* monoclinic Au₂LaCa (P2₁/m, #11): DFT (r2SCAN) Ca-site V_zz -1.45 ×10²¹ V/m², η_Q(Ca) 0.89, Ca quadrupolar coupling magnitude 1.43 MHz, highest NQR transition frequency for Ca 0.281 MHz, La-site V_zz 6.74 ×10²¹ V/m², η_Q(La) 0.31
* orthorhombic Au₂ZrMg₃ (Pmc2₁, #26): DFT (r2SCAN) Zr-site V_zz 3.58 ×10²¹ V/m², η_Q(Zr) 0.84, Zr quadrupolar coupling magnitude 15.2 MHz, highest NQR transition frequency for Zr 4.14 MHz
* Nb2VW (P4/mmm): DFT (r2SCAN) Nb-site V_zz -5.91 ×10²¹ V/m², η_Q(Nb) 0.49, Nb quadrupolar coupling magnitude 45.7 MHz, highest NQR transition frequency for Nb 7.47 MHz, V-site V_zz 0.63 ×10²¹ V/m², η_Q(V) 0.08
* Sr6IrZn (C2/m): r2SCAN+rVV10 Zn-site V_zz 0.81 ×10²¹ V/m², η_Q(Zn) 0.57, Zn quadrupolar coupling magnitude 2.39 MHz, highest NQR transition frequency for Zn 0.679 MHz
* rhombohedral La₈P₃NSe₄ (R3̄m, #166): r2SCAN+rVV10 P-site V_zz -0.40 ×10²¹ V/m², η_Q(P) 0.99, N-site V_zz 0.27 ×10²¹ V/m², η_Q(N) 0.00, N quadrupolar coupling magnitude 0.135 MHz, highest NQR transition frequency for N 0.101 MHz
* tetragonal MgF₂: DFT (r2SCAN) Mg-site V_zz 0.70 ×10²¹ V/m², η_Q(Mg) 0.23, Mg quadrupolar coupling magnitude 3.38 MHz, highest NQR transition frequency for Mg 1.00 MHz, F-site V_zz -4.72 ×10²¹ V/m², η_Q(F) 0.31 [lab value: field gradient asymmetry = 0.32 (for Mg, at the Mg site, by nuclear magnetic resonance, on a powder), quadrupole coupling = 3.51 MHz (for Mg, for ²⁵Mg, by nuclear magnetic resonance, on a powder)]
* monoclinic RhBa₂F₈ (C2/m, #12): DFT (r2SCAN) Ba-site V_zz 13.8 ×10²¹ V/m², η_Q(Ba) 0.17, Ba quadrupolar coupling magnitude 78.5 MHz, highest NQR transition frequency for Ba 39.4 MHz, Rh-site V_zz -21.4 ×10²¹ V/m², η_Q(Rh) 0.44
* C13H11NO3S (P-1): r2SCAN+rVV10 N-site V_zz -2.15 ×10²¹ V/m², η_Q(N) 0.44, N quadrupolar coupling magnitude 1.06 MHz, highest NQR transition frequency for N 0.914 MHz, S-site V_zz -20.9 ×10²¹ V/m², η_Q(S) 0.94
* rhombohedral AlAgSiO₄ (R3c, #161): DFT (r2SCAN) Ag-site V_zz 17.9 ×10²¹ V/m², η_Q(Ag) 0.01, Al-site V_zz -1.23 ×10²¹ V/m², η_Q(Al) 0.02, Al quadrupolar coupling magnitude 4.34 MHz, highest NQR transition frequency for Al 1.30 MHz
* rhombohedral Y₈CSe₃S₄ (R3̄m, #166): DFT (r2SCAN) C-site V_zz -0.06 ×10²¹ V/m², η_Q(C) 0.00, Se-site V_zz -2.34 ×10²¹ V/m², η_Q(Se) 0.05
* KGaP2S7 (C2): DFT (r2SCAN) K-site V_zz 1.34 ×10²¹ V/m², η_Q(K) 0.51, K quadrupolar coupling magnitude 1.95 MHz, highest NQR transition frequency for K 1.02 MHz, Ga-site V_zz -2.13 ×10²¹ V/m², η_Q(Ga) 0.16
* rhombohedral Mn₃Ge₂ (R3̄m, #166): DFT (r2SCAN) Mn-site V_zz -5.29 ×10²¹ V/m², η_Q(Mn) 0.48, Mn quadrupolar coupling magnitude 42.2 MHz, highest NQR transition frequency for Mn 12.1 MHz
* tetragonal Tl₅Te₂I (I4/mcm, #140): r2SCAN+rVV10 Te-site V_zz 5.32 ×10²¹ V/m², η_Q(Te) 0.05, I-site V_zz 4.38 ×10²¹ V/m², η_Q(I) 0.00, I quadrupolar coupling magnitude 72.8 MHz, highest NQR transition frequency for I 21.8 MHz
* tetragonal ordered LaRh₂Ge₁.₅Si₀.₅ (P4̄m2, #115): DFT (r2SCAN) La-site V_zz 2.56 ×10²¹ V/m², η_Q(La) 0.39, La quadrupolar coupling magnitude 12.8 MHz, highest NQR transition frequency for La 2.69 MHz, Si-site V_zz -2.84 ×10²¹ V/m², η_Q(Si) 0.00
* tetragonal InAg₂Sr₂ (P4/mbm, #127): DFT (r2SCAN) Sr-site V_zz -1.51 ×10²¹ V/m², η_Q(Sr) 0.60, Sr quadrupolar coupling magnitude 11.1 MHz, highest NQR transition frequency for Sr 1.80 MHz, Ag-site V_zz 9.44 ×10²¹ V/m², η_Q(Ag) 0.41
* La2MgZn3Ga4 (P-4m2): DFT (r2SCAN) La-site V_zz 6.89 ×10²¹ V/m², η_Q(La) 0.40, La quadrupolar coupling magnitude 34.3 MHz, highest NQR transition frequency for La 7.23 MHz, Mg-site V_zz -1.00 ×10²¹ V/m², η_Q(Mg) 0.00
* quadruple perovskite Mn₄Cu₃PrO₁₂ (Im3̄, #204): r2SCAN+U Pr-site V_zz 0.00 ×10²¹ V/m², Cu-site V_zz -10.2 ×10²¹ V/m², η_Q(Cu) 0.17, Cu quadrupolar coupling magnitude 54.3 MHz, highest NQR transition frequency for Cu 27.3 MHz, Mn-site V_zz -0.87 ×10²¹ V/m²
* Fr4KCl5 (Immm): r2SCAN+rVV10 K-site V_zz -1.43 ×10²¹ V/m², η_Q(K) 0.84, K quadrupolar coupling magnitude 2.08 MHz, highest NQR transition frequency for K 1.15 MHz
* tetragonal TiHfAs (P4/nmm, #129): DFT (r2SCAN) Hf-site V_zz -13.9 ×10²¹ V/m², η_Q(Hf) 0.00, Hf quadrupolar coupling magnitude 1129 MHz, highest NQR transition frequency for Hf 242 MHz, Ti-site V_zz 1.27 ×10²¹ V/m², η_Q(Ti) 0.00
* tetragonal NbZrO₄ (I4₁md, #109): DFT (r2SCAN) Zr-site V_zz 7.14 ×10²¹ V/m², η_Q(Zr) 0.17, Zr quadrupolar coupling magnitude 30.4 MHz, highest NQR transition frequency for Zr 9.07 MHz, Nb-site V_zz -2.24 ×10²¹ V/m², η_Q(Nb) 0.31
* orthorhombic MgSrBaAs₂ (Cmc2₁, #36): r2SCAN+rVV10 Ba-site V_zz 9.61 ×10²¹ V/m², η_Q(Ba) 0.58, Ba quadrupolar coupling magnitude 54.8 MHz, highest NQR transition frequency for Ba 28.9 MHz, Sr-site V_zz 4.32 ×10²¹ V/m², η_Q(Sr) 0.02
* CaFe2P2 (I4/mmm): DFT (r2SCAN) Ca-site V_zz -0.80 ×10²¹ V/m², η_Q(Ca) 0.18, Ca quadrupolar coupling magnitude 0.785 MHz, highest NQR transition frequency for Ca 0.168 MHz, Fe-site V_zz 2.12 ×10²¹ V/m², η_Q(Fe) 0.30
* trigonal SnCs₂As₂O₆ (P3̄m1, #164): DFT (r2SCAN) As-site V_zz -25.5 ×10²¹ V/m², η_Q(As) 0.00, As quadrupolar coupling magnitude 192 MHz, highest NQR transition frequency for As 95.9 MHz, O-site V_zz 9.09 ×10²¹ V/m², η_Q(O) 0.79
* monoclinic FrHBrCl (Pm, #6): r2SCAN+rVV10 Br-site V_zz 15.6 ×10²¹ V/m², η_Q(Br) 0.06, Br quadrupolar coupling magnitude 117 MHz, highest NQR transition frequency for Br 58.3 MHz, Cl-site V_zz 19.3 ×10²¹ V/m², η_Q(Cl) 0.06